DFT results

Cs₄TlZr₇Ti₄Nb₇O₄₂ [P1, triclinic] by r²SCANh → net magnetic moment 0.00 μB/atom
Rb2CuPd2S4 [Fmmm] by r²SCAN+rVV10 → volume 23.9 Å³/atom
Ni₅Zn₃ [Cmmm, orthorhombic] by r²SCAN → bulk modulus 181 GPa
NaMgPd3Hg4 [P6/mmm], (0001) surface by r²SCAN → surface energy 0.51 J/m2
Zr₆N₅ [C2/m, monoclinic] by anisotropic Eliashberg theory in r²SCAN → superconducting temperature by anisotropic Eliashberg theory in r2SCAN 6.7 K
Sn3As2Te [P-3m1] by anisotropic Eliashberg theory in PBEsol → superconducting temperature by anisotropic Eliashberg theory 3.8 K
CdGa3SnP5 [P1] by r²SCAN+rVV10 → net magnetic moment 0.00 μB/atom
MgNiP2O7 [C2] by r²SCAN+U, with HSE06's ε∞ → static dielectric constant 8.3
half-Heusler LuNiBi [F-43m] by r²SCAN → net magnetic moment 0.00 μB/atom
HgAl2GeAs4 [I-42m] by r²SCAN → formation energy -0.30 eV/atom
Au₄WO₅ [I4̄, tetragonal] by r²SCAN+U → density 9.07 g/cm³, energy above competing phases 206 meV/atom
orthorhombic-I ZrO2 [Pbca], (011) surface by r²SCAN → surface energy 1.57 J/m2; vs experiment: ZrO2 (monoclinic, P21/c): mean surface energy = 3.4 J/m² (surface enthalpy, anhydrous surface, averaged over facets, calorimetry on nanoparticles)
LuGaO3 [P63cm] by r²SCAN → formation energy -2.99 eV/atom
WNiB [Pnma, orthorhombic], gap: HSE06, wavelength: 365, period: 100, width: 30, height: 150 by Meep, on PBEsol → wire-grid extinction ratio at 365 nm 37.5 dB, wire-grid transmittance at 365 nm 64 %
Ag₂CdSnSe₄ [I4̄, tetragonal] by HSE06 → computed band gap 0.88 eV
Sr₅Al₂Sb₆ [Pbam, orthorhombic], temperature: 300 by derived from AMSET without the carriers' screening of phonons (r²SCAN's bands fitted to HSE06's, with spin-orbit coupling), and from the phonons' Boltzmann equation (r²SCAN+rVV10) → peak figure of merit with electrons at 300 K for the calculated lattice 0.12
NaNiF₅ [P2₁2₁2₁, orthorhombic], wavelength: 193 by HSE06 with independent particles, at long wavelengths → long-wave refractive index by independent particles on HSE06's bands 1.74, long-wave birefringence by independent particles on HSE06's bands 0.014
Ca₃Ta₄Nb₂O₁₂ [Cmm2, orthorhombic] by r²SCAN → volume 12.5 Å³/atom
MgGa₂Se₄ [I4̄, tetragonal] by DD-r²SCANH with spin-orbit coupling → computed band gap 3.34 eV; vs experiment: band gap = 2.96 eV (defect chalcopyrite-like, tetragonal, powder, 300 K, UV-Vis-NIR diffuse reflectance)
WTe2 [P63/mmc], temperature: 300 by Boltzmann equation in r²SCAN+rVV10 (remark: relaxed again to a volume 12% larger than its try's) → mean lattice thermal conductivity at 300 K by the Boltzmann equation in r2SCAN 18.23 W/(m K), lattice thermal conductivity in its worst direction at 300 K by the Boltzmann equation in r2SCAN 2.34 W/(m K), ratio of the best direction's lattice thermal conductivity to the worst's at 300 K by the Boltzmann equation in r2SCAN 11.20, mean width of the phonons, as a share of their frequency, at 300 K by the Boltzmann equation in r2SCAN 0.33 %, share of the lattice thermal conductivity that is tunnelling between modes at 300 K by the Boltzmann equation in r2SCAN 0.15 %
Fe₅AlSi₄ [P4/mmm, tetragonal] by phonons alone in r²SCAN, at 300 K → mean free path of electrons at 300 K in r2SCAN, with any correction for spin-orbit coupling 45.9 nm, phonon-limited resistivity at 300 K 4.42 μΩ cm
YGaAlN₃ [Cc, monoclinic] by r²SCAN → bulk modulus 171 GPa
ZrMoC₂ [R3m, rhombohedral] by r²SCAN → density 7.55 g/cm³, energy above competing phases 129 meV/atom, cohesive energy 7.09 eV/atom, states at Fermi level 0.21 per eV per atom
Cs₂K₂O [Cmcm, orthorhombic] by r²SCAN → formation energy -0.57 eV/atom